First-principles data

According to GGA-PBEsol, Al5P4Sb (Cm) has a volume per atom of 21.9 Å³/atom.
At the AM05 level, hexagonal SrPt₃Cu₂ (P6/mmm, hexagonal) shows a volume per atom of 17.1 Å³/atom.
According to GGA-PBEsol, monoclinic AgBa₂Br₅ (C2/c, monoclinic) has a volume per atom of 31.3 Å³/atom.
According to PET-OMat-S (machine-learned potential), rhombohedral Ga₅PAs₃Sb (R3m, rhombohedral) (uniaxially strained by +1.5% along [112̄0]) has a volume per atom of 24.6 Å³/atom.
According to SG4, Lu2In (P63/mmc) has a volume per atom of 25.4 Å³/atom.
At the GGA-PBEsol level, chalcopyrite ZnSiAs2 (I-42d) (at 3 GPa) shows a volume per atom of 20.6 Å³/atom.
At the GFN1-xTB (tight binding) level, orthorhombic titanium trisulphide (TiS₃) (Cmcm, orthorhombic) (remark: doubtful: it relaxed to a cell whose proportions differ from the given one's by over 8%) shows a volume per atom of 16.2 Å³/atom. Measurements on TiS3 (P21/m) find a volume of 18.12 Å³/atom (293 K, diffraction).
According to r2SCAN+D3(BJ), La4SnSe2S (I4/mmm) has a volume per atom of 29.3 Å³/atom.
According to r²SCAN, hexagonal Ti₂TaCu₆ (P6/mmm, hexagonal) has a volume per atom of 13.2 Å³/atom.
According to r²SCAN, PbHfO3 (R-3) has a volume per atom of 17.4 Å³/atom. In experiments on PbHfO3 (Pbam), the volume is 14.12 Å³/atom (diffraction).
According to r²SCAN, CsK2BiF6 (R3) (at 3 GPa) has a volume per atom of 19.2 Å³/atom.
According to HSE06, cubic Ca₆Ge₂O (Fm3̄m, cubic) has a volume per atom of 24.6 Å³/atom.
According to HSE06, Ni2AuCd (P4/mmm) (+0.5% uniaxial strain along [100]) has a volume per atom of 14.3 Å³/atom.
At the LDA level, Sb2S2Se (R-3m) (at 3 GPa) shows a volume per atom of 22.4 Å³/atom.
According to PET-OMat-S (machine-learned potential), orthorhombic Sc₃Ir₃Co₃AlIn₂ (Imm2, orthorhombic) has a volume per atom of 15.6 Å³/atom.
According to r²SCAN, monoclinic bismuth orthoniobate (BiNbO₄) (P2/c, monoclinic) has a volume per atom of 13.2 Å³/atom. Experimentally, BiNbO4 (P-1) has a volume of 13.55 Å³/atom (diffraction).